Computed values

## HfSTe, ultrathin sheet, +1% biaxial strain in its plane
WC results
remark: without LO-TO splitting
highest-frequency Γ mode without LO–TO splitting: 288 1/cm

## TiMoCoAl<sub>5</sub> (P4/mmm), +1.5% uniaxial strain along [100], other dimensions held
GGA-PBE results
electronic DOS in a window of about ±0.2 eV centered on the Fermi energy: 0.744 states/eV per atom
energy relative to the unstrained structure: 1.771 meV per atom
uniaxial stress (tension positive): 2.783 GPa

## InGaAl2N4 (P-42m), -0.8% uniaxial strain along [001]
PET-OMat-S (machine-learned potential) results
energy relative to the unstrained structure: 0.332 meV per atom
uniaxial stress (tension positive): -1.135 GPa

## Mo2NbN3 (P-6), -1.5% uniaxial strain along [0001]
r²SCAN results
unit cell dimension a: 5.168 angstrom
c: 2.847 angstrom
mass density: 8.241 g/cc
nearest-neighbor distance averaged over all atoms: 2.038 angstrom
shortest N nearest-neighbour distance: 1.983 angstrom
longest N bond length in the first coordination shell: 2.154 angstrom

## CuAlI<sub>3</sub>Br (Cm), at 1.5 GPa
PBE+D3(BJ) results
calculated minimum vertical band gap: 0.762 eV

## Cd<sub>3</sub>STe<sub>2</sub> (Cm), at 1 GPa
r²SCAN results
calculated bandgap energy: 0.7 eV

## LaTiAl<sub>2</sub>O<sub>6</sub> (I-42m), at 1.5 GPa
r²SCAN results
cell volume per atom: 10 Å^3/atom

## InBiPI, ultrathin sheet
GGA-PBE results
remark: doubtful
ionisation energy: 4.8 eV

## K<sub>2</sub>SnCl<sub>6</sub> (P2<sub>1</sub>/c), +0.8% biaxial strain in the (010) plane
r²SCAN results
unit cell dimension a: 7.123 angstrom
length of lattice vector b: 7.137 angstrom
c: 12.29 angstrom
mass density: 2.654 g/cc
nearest-neighbor distance averaged over all atoms: 2.615 angstrom
shortest Sn nearest-neighbour distance: 2.447 angstrom
observed: K2SnCl6 (P21/c): a = 6.983, b = 7.012 Å (40 K, neutron powder diffraction, on the paper's own axes); unstrained K2SnCl6 (Fm-3m): density 2.7 g/cm³ (specific gravity)

## TiO<sub>2</sub> (P6<sub>2</sub>22)
GGA-PBE results
cell volume per atom: 20 Å^3/atom
observed: TiO2 (P42/mnm): volume 10.40 Å³/atom (diffraction)

## YAlO<sub>3</sub> (R32)
DFT-LDA results
enthalpy of formation: -3.7 eV atom⁻¹
observed: YAlO3 (perovskite, Pnma): formation enthalpy -1813.4 kJ/mol (298 K)

## Hf<sub>2</sub>TiVN<sub>4</sub> (Cmmm), +1% biaxial strain in the (001) plane
SCAN results
remark: doubtful
electronic DOS in a window of about ±0.2 eV centered on the Fermi energy: 0.281 states/eV per atom
degree of spin polarisation around E<sub>F</sub>: -46.32 %
maximum spin magnetic moment on a single atom: 2.124 μB
energy relative to the unstrained structure: 3.784 meV per atom
average of the two in-plane principal stresses (tension taken as positive): 5.745 GPa